DFT results

| formula | space group | case | functional | remark | result | experiment |
|---|---|---|---|---|---|---|
| (11-22)-oriented MgBi₂Ba₃O₉ surface | P6₃/mmc | - | r2SCAN+rVV10 | - | surface energy 1.20 J/m2 | - |
| magnesium heptaboride (MgB₇) | Imma | Naᵢ | r²SCAN | - | change of the cell's net moment with one Na atom added 0.00 μB | - |
| Ta₈Ti | I4/mmm | - | r2SCAN+rVV10 | - | volume 17.8 Å³/atom | - |
| Nb5Se2S2 | C2/m | - | r2SCAN+rVV10 | - | density 7.10 g/cm³; energy above competing phases 11 meV/atom; cohesive energy 5.98 eV/atom; states at Fermi level 0.50 per eV per atom | - |
| ordered In₀.₈₇₅Al₀.₁₂₅As | F-43m | Li_In | the study of a defect (r2SCAN+rVV10, against HSE06's band edges) | - | defect's formation energy in mid-gap, under the growth that favours it 1.57 eV; defect's formation energy in mid-gap on its cheapest site, under the growth that favours it 1.57 eV | - |
| Zr3NiN | Cmcm | (023) surface, no spin | r²SCAN | - | work function 4.00 eV | - |
| Y15MoAu16 | Fm-3m | (111) surface | r²SCAN | - | surface energy 1.05 J/m2 | - |
| ABBF (NH₄Be₂(BO₃)F₂) | R3 | - | HSE06 | - | calculated band gap 8.07 eV | NH4Be2(BO3)F2 (R32): optical gap = 8.12 eV (UV absorption edge) |
| HgCd3S4 | P-43m | - | HSE06 with spin-orbit coupling where it matters, averaged at 300 K, over all directions | - | mean hole mass in HSE06 0.90 mₑ | - |
| GdCl2 | P63/mmc | - | r2SCAN+rVV10 | - | energy of formation -2.43 eV/atom | - |
| IrZr | Cmcm | - | r²SCAN | - | elongation of the equilibrium shape 1.07; flatness of the equilibrium shape 1.04; share of the equilibrium shape on its main form of face 34 %; mean surface energy of the equilibrium shape 1.905 J/m²; formation energy of a 5 nm particle -0.696 eV per atom; sphericity of the equilibrium shape 0.94 | - |
| trirutile magnesium antimonate | - | gap: G0W0, wavelength: 589, thickness: 500 | r²SCAN | - | calculated Kane energy of the transition across the least direct gap 0.00 eV | - |
| CaPtZn2 | Cmcm | neutral Ca vacancy | r²SCAN | - | change of the net moment by a vacancy 0.00 μB | - |
| Ni7Si | Fm-3m | - | r²SCAN | - | energy of formation -0.20 eV/atom | - |
| Fe₄Ba₄O₁₁ | Amm2 | - | r²SCAN | - | largest atomic moment 3.71 μB; magnetisation 0.00 T | - |
| Ba2TiVS6 | P-3m1 | - | r²SCAN | the magnetic order is undecided | net moment 0.00 μB/atom | - |
| (001)-oriented ordered Hf₀.₅Zr₂.₅Si₂ surface | P4/m | - | r²SCAN | on the Zr side of (001), nearest to Zr | barrier to splitting adsorbed H2O in r2SCAN 0.01 eV; transition-state energy for splitting H2O in r2SCAN -0.91 eV | - |
| Cd5Te4S | R3m | - | HSE06 | - | calculated least direct gap 1.13 eV; calculated band gap with spin-orbit coupling 0.83 eV | - |
| ZnIr₂Ca₂ | Immm | - | r²SCAN | - | bulk modulus 96 GPa | - |
| CrSi₁₇N₂₄ | Pm | - | r²SCAN | - | density 3.26 g/cm³; energy above competing phases 38 meV/atom; cohesive energy 5.92 eV/atom | - |
| AlSc₃ | P6₃/mmc | - | r²SCAN | - | mean energy of a set of vacancies 1.78 eV | - |
| Dy₂TeS₂ | Immm | - | r²SCAN | - | electron mass in the lightest direction 0.21 mₑ; electron mass in the heaviest direction 1.27 mₑ; electrons' distance to the next band at their edge 0.61 eV; electrons' least distance to the next band, among the states near their edge 0.46 eV; distance from the electrons' edge to the other spin's 0.00 eV; hole mass in the lightest direction 0.26 mₑ | - |
| HgGeTe | Imm2 | - | r2SCAN+rVV10 | - | volume 30.5 Å³/atom | - |
| Al₂Ba₃N₄ | Pnna | - | HSE06 with spin-orbit coupling | - | calculated band gap 2.63 eV | - |